{"compound": "orthorhombic TaIr", "space_group": "Pmma", "measured": "a = 13.661, b = 2.83, c = 4.803 Å (diffraction, on the paper's own axes)", "method": "r²SCAN", "a-axis length [Å]": 13.78, "unit-cell edge length b [Å]": 2.862, "cell length c [Å]": 4.826}
{"compound": "tetragonal Ti3MnFe2", "space_group": "P4/mmm", "method": "GGA-PBEsol", "a-axis length [Å]": 2.922, "cell length c [Å]": 8.786}
{"compound": "cubic LaAgZn2", "space_group": "Fm-3m", "method": "r²SCAN", "a-axis length [Å]": 6.916, "ρ [g/cc]": 7.580, "average nearest-neighbour interatomic distance [Å]": 2.995, "minimum interatomic distance [Å]": 2.995}
{"compound": "orthorhombic La2CuO4", "space_group": "Cmce", "measured": "a = 5.37, b = 13.15, c = 5.406 Å (diffraction, on the paper's own axes), density = 7.03 g/cm³ (single crystal, annealed in N2)", "method": "r²SCAN", "a-axis length [Å]": 5.312, "unit-cell edge length b [Å]": 13.14, "cell length c [Å]": 5.464, "ρ [g/cc]": 7.060, "average nearest-neighbour interatomic distance [Å]": 2.148, "mean interatomic distance between copper and its 4 nearest neighbouring atoms [Å]": 1.909}
{"compound": "trigonal ordered NbWS2.5Te1.5", "space_group": "P3m1", "method": "r2SCAN+D3(BJ)", "a-axis length [Å]": 3.371, "cell length c [Å]": 26.01}
{"compound": "tetragonal Ti4Co", "space_group": "I4/m", "method": "r²SCAN", "a-axis length [Å]": 7.078, "cell length c [Å]": 3.053}
{"compound": "δ-Al3Ni2", "system": "substitutional Fe on the Ni site, substituted fraction x = 1/18", "method": "r²SCAN", "a-axis length [Å]": 4.004, "cell length c [Å]": 4.873, "average distance from the dopant site to its 11 nearest neighbors [Å]": 2.510, "volume change per atom [%]": 0.072}
{"compound": "trigonal Sc6WSb2", "space_group": "P31m", "method": "r²SCAN", "a-axis length [Å]": 7.601, "cell length c [Å]": 4.126}
{"compound": "BiPO4", "space_group": "Cmcm", "method": "HSE", "a-axis length [Å]": 6.999, "unit-cell edge length b [Å]": 6.448, "cell length c [Å]": 7.246}
{"compound": "La4BiAs2Se", "space_group": "P2/m", "method": "r²SCAN", "a-axis length [Å]": 7.684, "unit-cell edge length b [Å]": 4.445, "cell length c [Å]": 7.748}
{"compound": "triclinic ordered Sn0.125Ge0.3125Si0.5625", "space_group": "P1", "method": "r²SCAN", "a-axis length [Å]": 3.993, "unit-cell edge length b [Å]": 8.935, "cell length c [Å]": 10.56}
{"compound": "monoclinic K2PdF4", "space_group": "C2/m", "measured": "a = 9.752, b = 5.976, c = 4.202 Å (single crystal, single-crystal structure determination, on the paper's own axes)", "method": "HSE", "a-axis length [Å]": 9.968, "unit-cell edge length b [Å]": 6.008, "cell length c [Å]": 4.237, "ρ [g/cc]": 3.417, "average nearest-neighbour interatomic distance [Å]": 2.177, "angle β between the conventional lattice vectors a and c [degrees]": 93.44}
{"compound": "orthorhombic GeSi2", "space_group": "Amm2", "system": "substitutional Ga on the Ge site (next to 1 Ge and 3 Si), substituted fraction x = 1/12", "method": "r²SCAN", "a-axis length [Å]": 12.96, "unit-cell edge length b [Å]": 3.844, "cell length c [Å]": 10.87, "average distance from the dopant site to its 4 nearest neighbors [Å]": 2.401, "volume change per atom [%]": -0.032}
{"compound": "tetragonal Ba3Mg4Zn4", "space_group": "I-42m", "system": "substitutional La on the Ba site, substituted fraction x = 1/9", "method": "r²SCAN", "a-axis length [Å]": 8.616, "cell length c [Å]": 8.501, "average distance from the dopant site to its 8 nearest neighbors [Å]": 3.362, "volume change per atom [%]": -1.836}
{"compound": "monoclinic PtPdTe2Se2", "space_group": "P21/c", "method": "r²SCAN", "a-axis length [Å]": 6.449, "unit-cell edge length b [Å]": 6.397, "cell length c [Å]": 6.461}
{"compound": "Sr2SbBr", "space_group": "R-3m", "system": "Sn substituting for Sb, 1 in 7", "method": "r²SCAN", "a-axis length [Å]": 4.791, "cell length c [Å]": 22.43, "average distance from the dopant site to its 6 nearest neighbors [Å]": 3.275, "volume change per atom [%]": 0.164}
{"compound": "Lu2TaNbO8", "space_group": "P2", "method": "r²SCAN", "a-axis length [Å]": 5.055, "unit-cell edge length b [Å]": 5.385, "cell length c [Å]": 5.239}
{"compound": "trigonal Sr3NbFe2O9", "space_group": "P-3m1", "method": "r²SCAN", "a-axis length [Å]": 5.544, "cell length c [Å]": 6.817}
{"compound": "AuSnInSe3", "space_group": "Cmcm", "system": "Bi substituting for Sn, 1 in 6", "method": "r²SCAN", "a-axis length [Å]": 4.012, "unit-cell edge length b [Å]": 14.23, "cell length c [Å]": 10.80, "average distance from the dopant site to its 6 nearest neighbors [Å]": 2.971, "volume change per atom [%]": -0.337}
{"compound": "orthorhombic Y4PtAl3", "space_group": "Pmm2", "method": "r²SCAN", "a-axis length [Å]": 3.892, "unit-cell edge length b [Å]": 4.400, "cell length c [Å]": 11.30}
{"compound": "rhombohedral Ti2InS", "space_group": "R3m", "system": "substitutional B on the S site, substituted fraction x = 1/7", "method": "r²SCAN", "a-axis length [Å]": 3.327, "cell length c [Å]": 21.81, "average distance from the dopant site to its 6 nearest neighbors [Å]": 2.201, "volume change per atom [%]": -1.499}
{"compound": "perovskite-type CdGeO3", "system": "substitutional Bi on the Ge site, substituted fraction x = 1/8", "method": "r²SCAN", "a-axis length [Å]": 5.373, "unit-cell edge length b [Å]": 7.582, "cell length c [Å]": 5.296, "average distance from the dopant site to its 6 nearest neighbors [Å]": 2.161, "volume change per atom [%]": 5.045}
{"compound": "trigonal HfNbSn2S8", "space_group": "P3m1", "system": "substitutional Bi on the Sn site (site 2 of 2), substituted fraction x = 1/6", "method": "r2SCAN+D3(BJ)", "a-axis length [Å]": 3.608, "cell length c [Å]": 23.78, "average distance from the dopant site to its 6 nearest neighbors [Å]": 2.694, "volume change per atom [%]": 1.070}
{"compound": "SrRu4Sb12", "space_group": "Im-3", "measured": "a = 9.289 Å (filled skutterudite)", "method": "r²SCAN", "a-axis length [Å]": 9.356}
{"compound": "tetragonal YSi3", "space_group": "I4/mmm", "method": "GGA-PBEsol", "a-axis length [Å]": 7.149, "cell length c [Å]": 10.72}
{"compound": "tetragonal InPO4", "space_group": "I-4", "measured": "InPO4 (orthorhombic, Cmcm): density = 4.91 g/cm³ (calculated from lattice parameters)", "method": "GGA-PBEsol", "a-axis length [Å]": 5.220, "cell length c [Å]": 7.672, "ρ [g/cc]": 3.333, "average nearest-neighbour interatomic distance [Å]": 1.628, "minimum interatomic distance [Å]": 1.546}
{"compound": "orthorhombic YSc6N7", "space_group": "Immm", "system": "substitutional C on the N site (site 2 of 4), dopant: C, 14.3%", "method": "r²SCAN", "a-axis length [Å]": 3.225, "unit-cell edge length b [Å]": 4.556, "cell length c [Å]": 22.91, "average distance from the dopant site to its 6 nearest neighbors [Å]": 2.368, "volume change per atom [%]": 1.308}
{"compound": "triclinic Pb5CdSe3Te3", "space_group": "P1", "method": "GGA-PBEsol", "a-axis length [Å]": 4.378, "unit-cell edge length b [Å]": 7.594, "cell length c [Å]": 11.58}
{"compound": "trigonal MnFe5Ge3", "space_group": "P-31m", "system": "substitutional Mo on the Mn site (8-fold site), substituted fraction x = 1/4", "method": "GGA-PBEsol", "a-axis length [Å]": 6.947, "cell length c [Å]": 4.944, "average distance from the dopant site to its 8 nearest neighbors [Å]": 2.556, "volume change per atom [%]": 1.922}
{"compound": "wurtzite BP", "system": "substitutional Co on the B site, substituted fraction x = 1/24", "method": "r²SCAN", "a-axis length [Å]": 3.191, "cell length c [Å]": 5.359, "average distance from the dopant site to its 4 nearest neighbors [Å]": 2.085, "volume change per atom [%]": 1.200}
{"compound": "monoclinic ordered AlP0.4As0.4Sb0.2", "space_group": "Cm", "system": "substitutional Ge on the Al site (next to 1 As and 3 P), substituted fraction x = 1/15", "method": "r²SCAN", "a-axis length [Å]": 7.004, "unit-cell edge length b [Å]": 4.038, "cell length c [Å]": 16.58, "average distance from the dopant site to its 4 nearest neighbors [Å]": 2.514, "volume change per atom [%]": 0.555}
{"compound": "trigonal HfTaCN", "space_group": "P3m1", "system": "substitutional O on the C site, substituted fraction x = 1/9", "method": "r²SCAN", "a-axis length [Å]": 3.102, "cell length c [Å]": 5.451, "average distance from the dopant site to its 6 nearest neighbors [Å]": 2.297, "volume change per atom [%]": -0.203}